First-principles data

Task: estimate the r2SCAN+rVV10 result for trigonal AuInP2S6 (space group P-31c, No. 163).
Answer: average volume per atom 21.4 Å^3/atom

Task: estimate the r2SCAN+U result for triclinic La2CrO2Br4 (space group P-1, No. 2).
Answer: average volume per atom 24.6 Å^3/atom

Task: estimate the r2SCAN+U result for tetragonal Cr2VO6 (space group P4_2/mnm, No. 136).
Answer: average volume per atom 9.6 Å^3/atom

Q: What does r2SCAN+rVV10 give for tetragonal NaNi2BeAs (space group I4/mmm, No. 139)?
A: The average volume per atom is 13.6 Å^3/atom.

Q: What does r2SCAN+D4 give for YAc3Te6 (space group R-3c)?
A: The average volume per atom is 35.6 Å^3/atom.

Q: What does r2SCAN meta-GGA give for monoclinic BaB2O3F2 (space group P2_1, No. 4)?
A: The average volume per atom is 10.9 Å^3/atom.

Task: estimate the HSEsol result for tetragonal GeS2 (space group P4_2/nmc, No. 137).
Answer: average volume per atom 22.5 Å^3/atom
In experiments on GeS2 (I-42d), the volume is 22.88 Å³/atom (diffraction).

Q: What does DFT (PBE) give for α-IrSn4?
A: The average volume per atom is 23.9 Å^3/atom.
Experiment gives IrSn4 (I41/acd) a volume of 22.66 Å³/atom (diffraction).